Computed values

At the DFT (r2SCAN) level, SrNiPdP2 (I-4m2) shows an average volume per atom of 17 Å^3/atom.

According to r2SCAN+rVV10, Ge5As2Te8 (C2/m) has an average volume per atom of 27 Å^3/atom.

According to r2SCAN+rVV10, Ca3SbAs (Cmce) has an average volume per atom of 30 Å^3/atom.

According to r2SCAN+rVV10, CsNpAu2Sb2 (P-3m1) has an average volume per atom of 31 Å^3/atom.

According to DFT (r2SCAN), Ni3Si (trinickel silicide) (I4/mmm) has an average volume per atom of 10 Å^3/atom.

At the DFT (r2SCAN) level, Li2Ca5F12 (C2/m) shows an average volume per atom of 13 Å^3/atom.

At the DFT (r2SCAN) level, HfTiP2 (P-6m2) shows an average volume per atom of 17 Å^3/atom.

According to DFT (r2SCAN), ThMn4Al8 (I4/mmm) has an average volume per atom of 16 Å^3/atom.

According to DFT (r2SCAN), CoRh2 (P-3m1) has an average volume per atom of 13 Å^3/atom.

According to r2SCAN+rVV10, Rb2InPuCl6 (P2_1/c) has an average volume per atom of 33 Å^3/atom.

According to r2SCAN+rVV10, Tl3Sr2USe6 (C2/m) has an average volume per atom of 31 Å^3/atom.

According to DFT (r2SCAN), Sr2Pd4AgGe3 (P-4m2) has an average volume per atom of 20 Å^3/atom.

At the DFT (r2SCAN) level, Rh3Si (Pnma) shows an average volume per atom of 13 Å^3/atom.

According to DFT (r2SCAN), Tl3CdNp2O9 (P-3m1) has an average volume per atom of 16 Å^3/atom.

At the DFT (r2SCAN) level, YbMo6S8 (R-3) shows an average volume per atom of 18 Å^3/atom. In experiments on it, the volume is 18.36 Å³/atom (diffraction).

According to DFT (r2SCAN), Co2Ni3Pt3 (Pmmm) has an average volume per atom of 13 Å^3/atom.

At the DFT (r2SCAN) level, CsRb3Zn2F9 (P-3m1) shows an average volume per atom of 18 Å^3/atom.

At the DFT (r2SCAN) level, MnPd15Sb4 (P4/mmm) shows an average volume per atom of 16 Å^3/atom.

At the DFT (r2SCAN) level, Ca2Zn5Si3 (P4mm) shows an average volume per atom of 18 Å^3/atom.

According to r2SCAN+U, Mn3O4 (manganomanganic oxide) (C2/m) has an average volume per atom of 11 Å^3/atom. In the lab, Mn3O4 (I41/amd) shows a volume of 11.21 Å³/atom (diffraction).

At the DFT (r2SCAN) level, BaSn3Ge (Cm) shows an average volume per atom of 31 Å^3/atom.

According to DFT (r2SCAN), Ca3Au3Ga8 (C2/m) has an average volume per atom of 19 Å^3/atom.

According to DFT (r2SCAN), HfCoPtZn (F-43m) has an average volume per atom of 15 Å^3/atom.

According to DFT (r2SCAN), Ca3IrN3 (P6_3/m) has an average volume per atom of 16 Å^3/atom.